First-principles data

We ran r²SCAN on the (110) facet of dimagnesium plumbide (Mg2Pb) [Fm-3m] (9.8 Å thick film) and found that its electron affinity (EA) is 3.65 eV.

We ran r²SCAN on a nanosheet of Ge2PBr and found that its electron affinity (EA) is 4.30 eV.

We ran PBE on a nanosheet of GeSb2Se4 [R3m] (1-layer slab) (remark: doubtful) and found that its electron affinity (EA) is 5.70 eV.

When the (001) surface of Ta2O5 [C2/m] (10.3 Å film) is calculated with LDA, the electron affinity (EA) is 4.60 eV. Measurements on Ta2O5 (phase not stated) find an electron affinity of 3.3 eV.

We ran revPBE on a film with its surfaces parallel to the (010) planes of zirconium(IV) oxide (ZrO2) (approximately 8 Å thick, with Sn on the outermost Zr sites) and found that its electron affinity (EA) is 3.99 eV.

When the neutral V_Te defect in a sheet of MoSTe (supercell of 36 atoms) is calculated with HSE06 (remark: doubtful), the electron affinity (EA) is 3.66 eV.

When a nanosheet of monoclinic chromic chloride (thickness of 2 layers) is calculated with vdW-DF, the electron affinity (EA) is 5.24 eV.

When the (001) surface of diamond cubic Si [Fd-3m] (9.5 Å film, hydrogen-capped) is calculated with PBEsol, the electron affinity (EA) is 3.88 eV.

When the (001) facet of scandium orthoniobate (ScNbO4) [I4_1/a] (8.0 Å thick film) is calculated with r²SCAN, the electron affinity (EA) is 4.27 eV.

When the (100) facet of PbFCl-type SrFBr (8.3 Å thick film) is calculated with PBE0@PBE, the electron affinity (EA) is 1.12 eV.

When a nanosheet of ScFeCl6 is calculated with PBE, the electron affinity (EA) is 6.67 eV.

We ran PBEsol on the (11-20) facet of PbCdSSe [R3m] (8.3 Å thick film) and found that its electron affinity (EA) is 3.62 eV.

We ran HSE06@PBE on a nanosheet of WMoSeSTe2 (remark: doubtful) and found that its electron affinity (EA) is 4.05 eV.

When the (110) facet of zincblende gallium monophosphide [F-43m] (11.5 Å thick film) is calculated with HSE06@PBE, the electron affinity (EA) is 3.97 eV. When it is measured, the electron affinity is 3.74 eV ((110) face, photoemission ionisation energy less the band gap).

When a nanosheet of HfSSe [Cm] (1-layer slab) is calculated with rev-vdW-DF2, the electron affinity (EA) is 5.25 eV.

We ran r²SCAN on a nanosheet of cadmium dichloride (CdCl2) [R-3m] (1-layer slab) and found that its electron affinity (EA) is 3.68 eV.

When a sheet of W12PS11Se12 is calculated with PBEsol (remark: doubtful), the electron affinity (EA) is 4.97 eV.

We ran PBEsol on the (100) facet of Ti2SeS [Imm2] (6.6 Å thick film) and found that its electron affinity (EA) is 3.85 eV.

We ran PBE+D3(BJ) on a sheet of β-InSe [P63/mmc] (3 layers) and found that its electron affinity (EA) is 4.69 eV. When InSe (layered, R3m) is measured, the electron affinity is 4.45 eV (few layers).

We ran PBEsol on the (010) facet of M'-yttrium orthotantalate (16.6 Å thick film) and found that its electron affinity (EA) is 3.58 eV.

We ran PBE on the (010) facet of M'-lutetium orthotantalate (10.8 Å thick film) and found that its electron affinity (EA) is 3.57 eV.

We ran PBE on the (100) surface of Si2CN4 [Aea2] (11.1 Å film) and found that its electron affinity (EA) is 2.83 eV.

We ran r²SCAN on the (100) facet of InAl4P3As2 [Imm2] (4.0 Å thick film) and found that its electron affinity (EA) is 3.67 eV.

We ran HSE06 on the (100) facet of copper indium selenide (CuInSe2) [Pmn2_1] (4.1 Å thick film) and found that its electron affinity (EA) is 4.24 eV. When CuInSe2 (I-42d) is measured, the electron affinity is 4.58 eV.

We ran revPBE on a nanosheet of Al5GaTe3Se3 (remark: doubtful) and found that its electron affinity (EA) is 3.10 eV.

We ran LDA on the (001) facet of reidite (zirconium(IV) silicate) [I4_1/a] (10.6 Å thick film) and found that its electron affinity (EA) is 3.78 eV.

When the (11-20) facet of HgCdSe2 [P3m1] (8.8 Å thick film) is calculated with PBE+D4, the electron affinity (EA) is 4.44 eV.

We ran r²SCAN on a nanosheet of HfSnMoS6 and found that its electron affinity (EA) is 5.56 eV.

When the (110) facet of zincblende cadmium monosulfide [F-43m] (18.5 Å thick film) is calculated with PBEsol, the electron affinity (EA) is 4.66 eV. As measured, CdS (P63mc) has an electron affinity of 4.5 eV (approximate value).

We ran HSE06@PBE on a sheet of β-GaS [P63/mmc] (1 layer) and found that its electron affinity (EA) is 3.52 eV.

We ran PBEsol on the (001) facet of cesium strontium bromide (CsSrBr3) [Pnma] (8.1 Å thick film) and found that its electron affinity (EA) is 2.21 eV.

We ran PBEsol on the (110) facet of double perovskite Ba2CaMoO6 (11.8 Å thick film) and found that its electron affinity (EA) is 2.93 eV.